Computed values

1. tetragonal Ge3C (space group P-4m2): PBEsol E_form 0.5 eV/atom
2. hexagonal ZrSiC2 (space group P63mc): PBE E_form 0.0 eV/atom
3. hexagonal Cu2SnPd (space group P-6m2): PBE E_form 0.1 eV/atom
4. monoclinic WMo3S8 (space group Pm): LDA E_form -1.0 eV/atom
5. tetragonal YFe4P2 (space group P42/mnm): PBE E_form -0.7 eV/atom
6. cubic neodymium manganite (space group Pm-3m): PBEsol (remark: not the ground state) E_form -2.6 eV/atom
7. WTe2 (space group R3m): LDA (remark: doubtful: it includes the strain energy of another functional's geometry) E_form 0.0 eV/atom [measured: WTe2 (Pmn21): formation enthalpy = -0.131 eV/atom (single crystal, 298.15 K, fluorine combustion calorimetry)]
8. AgMg2OH3 (space group P4/mmm): PBEsol E_form -0.6 eV/atom
9. C15 HfW2 (space group Fd-3m): MACE-MPA-0 (machine-learned potential) E_form -0.2 eV/atom
10. orthorhombic Tb2Cr4Si5 (space group Ibam): PBE E_form -0.4 eV/atom
11. NiHgO2 (space group P21/c): PBEsol E_form -0.6 eV/atom
12. monoclinic TaVS5 (space group Pm): LDA E_form -0.7 eV/atom
13. cubic silicon nitride: PBEsol E_form -1.2 eV/atom [measured: formation enthalpy = -776 kJ/mol (powder, oxide melt drop solution calorimetry)]
14. hexagonal Cd3B2Si3C2 (space group P-6m2): PBE E_form 0.7 eV/atom
15. orthorhombic SnTi2O6 (space group C222): PBE E_form -2.5 eV/atom
16. monoclinic SrAg4PbO4 (space group C2): LDA (remark: doubtful: it includes the strain energy of another functional's geometry) E_form -1.0 eV/atom
17. CaMg4Hf (space group P-6m2): PBE E_form 0.1 eV/atom
18. tetragonal Na2MnF4 (space group I4/mmm): r2SCAN+rVV10 (remark: doubtful: it includes the strain energy of another functional's geometry) E_form -2.9 eV/atom
19. monoclinic WRuSi4 (space group C2/m): PET-MAD-S 1.6 (machine-learned potential) E_form -0.2 eV/atom
20. rhombohedral KSbS2 (space group R-3m): MACE-MPA-0+D3(BJ) (machine-learned potential) E_form -0.8 eV/atom
21. orthorhombic Ba2SrTi3O9 (space group Pmm2): PBEsol (remark: doubtful: it includes the strain energy of another functional's geometry) E_form -3.2 eV/atom
22. trigonal Sn2SSe3 (space group P3m1): optB88-vdW (remark: doubtful: it includes the strain energy of another functional's geometry) E_form -0.3 eV/atom
23. tetragonal Pb3Ti2O7 (space group I4/mmm): SevenNet-l3i5 (machine-learned potential) E_form -2.1 eV/atom
24. orthorhombic TaVN2 (space group Pmm2): WC (remark: doubtful: it includes the strain energy of another functional's geometry) E_form -1.3 eV/atom